| Formula | Space group | System | Theory | Remark | Result | observed |
|---|---|---|---|---|---|---|
| NbCu2Al | P4/mmm | - | PBEsol | - | C13 139.4 GPa; C33 198.9 GPa; C44 124.3 GPa; Hill-averaged Poisson ratio 0.328 | - |
| Fe4N3 | I4/mmm, No. 139 | - | PBEsol | - | mass density 7.392 g/cm^3; mean nearest-neighbor separation 1.946 angstrom; lattice constant a 3.927 angstrom; c lattice constant 7.731 angstrom; mean first-shell distance at the Fe site 1.963 angstrom | - |
| MnTe (manganese(II) telluride) | I4/m, No. 87 | - | SevenNet-l3i5 (machine-learned potential) | doubtful: the cell is unstable against strain in DFT | bulk modulus B 26 GPa | MnTe (P63/mmc): bulk modulus 54 GPa |
| Ag2SSeTl2 | I-4m2, No. 119 | - | r²SCAN | - | orientationally averaged effective hole mass (harmonic average) 0.653 mₑ; relative energy vs. P4mm ordering -1.802 meV/atom | - |
| CuNiPd2Sn4 | C2/m, No. 12 | under uniaxial strain of -2.4% in the [001] direction | PET-MAD-S 1.6 (machine-learned potential) | - | average volume per atom 18.8 Å³/atom | - |
| AgAl2AuO4 | P-6m2, No. 187 | - | PBEsol | - | average volume per atom 11.0 Å³/atom | - |
| B4CoNi7 | Amm2, No. 38 | - | SevenNet-0 (machine-learned potential) | - | enthalpy of formation -0.30 eV per atom | - |
| PtRu5Al6 | Cmmm | on the lattice of PtNi5Al6 | LDA | - | density of states within about 0.4 eV of the Fermi energy 0.511 states/eV per atom | - |
| Ge3S8Sr2 | C2/m, No. 12 | - | PBEsol | - | theoretical E_g 0.44 eV | - |
| Zn4HgSeTe4 | P1 | +2.4% biaxial strain in the (001) plane | HSE06 | - | theoretical E_g 1.36 eV | - |
| Cr5Ir | P4/mmm | - | PBEsol+DMFT | - | largest paramagnetic-state d-shell local moment at long times 0.427 μ_B; largest equal-time local magnetic moment of any d shell 2.025 μ_B; mass enhancement factor 1.317 | - |
| As2BaCrCu | I-4m2, No. 119 | up-up-down spin configuration | HSE06 | - | theoretical E_g 0.00 eV | - |
| CoZr4N5 | I4/m | - | HSE06 | not the ground state | average volume per atom 11.6 Å³/atom | - |
| Ni4Pd5 | Immm, No. 71 | spins antiparallel between neighbouring (100) planes | r²SCAN | - | density of states within about 0.4 eV of the Fermi energy 0.919 states/eV per atom; maximum local spin moment 0.994 μ_B; energy with respect to the ferromagnetically initialized state 44.48 meV per Ni atom | - |
| Ge2PbSi | Pmm2, No. 25 | +0.75% isotropic strain within the (001) plane | LDA | - | density of states within about 0.2 eV of the Fermi energy 0.129 states/eV per atom | - |
| Al3FeZr2 | P63/mmc, No. 194 | - | MACE-MPA-0 (machine-learned potential) | not the ground state | lowest zone-centre optic mode frequency (negative when imaginary) 76.86 1/cm | - |
| F10GeIn2Pb | C2, No. 5 | - | LDA | - | theoretical E_g 3.04 eV | - |
| YPb3 | Pm-3m | - | WC | - | lowest zone-centre optic mode frequency (negative when imaginary) 66.99 1/cm | - |
| Hf6Pb2Rh | P-62m, No. 189 | - | r2SCAN-L | - | density of states within about 0.2 eV of the Fermi energy 0.761 states/eV per atom | - |
| BaFLiTe | P4/nmm, No. 129 | - | PET-MAD-S 1.6+D3(BJ) (machine-learned potential) | - | C44 31.31 GPa; Hill-averaged Poisson ratio 0.236; longitudinal sound speed in the polycrystalline material 3.857 km/s; transverse sound velocity v_t of the polycrystalline aggregate 2.267 km/s; Debye characteristic temperature from elastic data 258.6 K | - |
| Ge2NiRuSr | I-4m2, No. 119 | +1.6% isotropic strain within the (100) plane | PET-OMat-S (machine-learned potential) | - | average volume per atom 19.2 Å³/atom | - |
| La2Fe17 | R-3m | +2% biaxial strain in the (0001) plane | PBEsol | doubtful: the average over energy may be far from the value at the Fermi level itself, and can even change the other way | density of states within about 0.4 eV of the Fermi energy 1.384 states/eV per atom | - |
| Co3Mo | P-6m2, No. 187 | - | PBEsol | - | density of states within about 0.2 eV of the Fermi energy 1.127 states/eV per atom; Fermi-surface average of v_F 2.917 10⁵ m/s; electron spin polarization in an energy window around E_F -25.39 %; maximum local spin moment 1.620 μ_B; MAE per atom (> 0 for easy axis) 0.081 meV/atom; E_MCA/V (easy axis positive) 1.112 MJ/m³ | - |
| PPt | R-3m, No. 166 | -4.5% (0001) biaxial strain, out-of-plane dimension fixed | PBEsol | - | theoretical E_g 0.00 eV | - |
| LiPdPtZn | I4/mmm, No. 139 | - | r²SCAN | - | enthalpy of formation -0.59 eV per atom | - |
| TaNbSbO7F | Amm2 | - | HSE06 | - | theoretical E_g 3.14 eV | - |
| BaMg2Si2O7 | C2/c | +1% uniaxial strain along [100] | rigid-ion Morse (force field) | - | average volume per atom 13.4 Å³/atom | unstrained BaMg2Si2O7 (C2/c): volume 13.19 Å³/atom (diffraction) |
| Zr3VCN3 | P4/mmm | - | r²SCAN | not the ground state | average volume per atom 11.7 Å³/atom | - |
| AsO8Sc2V | I-4, No. 82 | under uniaxial strain of -1% in the [001] direction | PBEsol | - | electron band mass 3.38 mₑ | - |
| FeAlGe | Pnma | - | r2SCAN+SOC | - | net magnetization 0.33 Bohr magnetons per atom | - |
| CoPd2Zn | P4mm, No. 99 | - | BLYP | - | net magnetization 0.44 Bohr magnetons per atom | - |
| fcc metallic rhodium | - | +1% isotropic strain within the (110) plane | r²SCAN | - | density of states within about 0.2 eV of the Fermi energy 1.299 states/eV per atom; Fermi-surface average of v_F 6.150 10⁵ m/s; E_strain 5.098 meV/atom; average of the two in-plane principal stresses (tension taken as positive) 5.707 GPa | - |